Calculated properties

Y6Ni2Te (space group Immm) was studied in DFT (r2SCAN), where its cell volume per atom equals 26 Å^3/atom.
Ca2La5Y (space group I4/mmm, no. 139) was studied in DFT (r2SCAN), where its cell volume per atom equals 38 Å^3/atom.
Within r2SCAN+rVV10, KAlP2S6 (space group Fdd2, no. 43) is found to have a cell volume per atom of 26 Å^3/atom.
CaPd6Zn5 (space group Cmmm, no. 65) was studied in DFT (r2SCAN), where its cell volume per atom equals 15 Å^3/atom.
Within DFT (r2SCAN), DyCo3P2 (space group Pmmn) is found to have a cell volume per atom of 13 Å^3/atom.
Within DFT (r2SCAN), La2Ni4PtAs3 (space group P-4m2) is found to have a cell volume per atom of 17 Å^3/atom.
KNaAgBr3 (space group P21/m) was studied in r2SCAN+rVV10, where its cell volume per atom equals 29 Å^3/atom.
Within r2SCAN+U+rVV10, Ag5NiCl12 (space group C2/m, no. 12) is found to have a cell volume per atom of 23 Å^3/atom.
Ag2TcCl4F2 (space group C2/m, no. 12) was studied in r2SCAN+rVV10, where its cell volume per atom equals 18 Å^3/atom.
Experimentally, GeI2 (P-6m2) has a volume of 32.94 Å³/atom (diffraction). Within r2SCAN+rVV10, germanium diiodide (space group P63mc, no. 186) is found to have a cell volume per atom of 36 Å^3/atom.
Within r2SCAN+rVV10, Sb3O2S3 (space group I4/mmm, no. 139) is found to have a cell volume per atom of 19 Å^3/atom.
KCe2InBr8 (space group P2/m, no. 10) was studied in r2SCAN+U, where its cell volume per atom equals 40 Å^3/atom.
YPd6O8 (space group Fm-3m, no. 225) was studied in DFT (r2SCAN), where its cell volume per atom equals 15 Å^3/atom.
Within DFT (r2SCAN), YTi4Ru5 (space group P4/mmm, no. 123) is found to have a cell volume per atom of 15 Å^3/atom.
Within DFT (r2SCAN), Mg3HfNi4 (space group P4/mmm, no. 123) is found to have a cell volume per atom of 15 Å^3/atom.
TlMnAuS2 (space group Cmme, no. 67) was studied in DFT (r2SCAN), where its cell volume per atom equals 23 Å^3/atom.
Na2BaSr2Sn2 (space group R-3m, no. 166) was studied in DFT (r2SCAN), where its cell volume per atom equals 37 Å^3/atom.
Within DFT (r2SCAN), Hf2VCo3 (space group R-3m, no. 166) is found to have a cell volume per atom of 14 Å^3/atom.
PtCu2Zn3 (space group P-3m1, no. 164) was studied in DFT (r2SCAN), where its cell volume per atom equals 13 Å^3/atom.
Within DFT (r2SCAN), Ti7GaN2 (space group Fm-3m) is found to have a cell volume per atom of 14 Å^3/atom.
Y2AuZn4Al3 (space group P-4m2, no. 115) was studied in DFT (r2SCAN), where its cell volume per atom equals 18 Å^3/atom.
Within DFT (r2SCAN), Mg3Pt2Ga3 (space group Cmcm, no. 63) is found to have a cell volume per atom of 18 Å^3/atom.
TlCdVCl6 (space group C2/c, no. 15) was studied in r2SCAN+U+rVV10, where its cell volume per atom equals 28 Å^3/atom.
In the lab, Mg(HSO4)2·H2O (P21/c) shows a volume of 10.22 Å³/atom (diffraction). Mg(HSO4)2·H2O (space group P21/c, no. 14) was studied in r2SCAN+rVV10, where its cell volume per atom equals 10 Å^3/atom.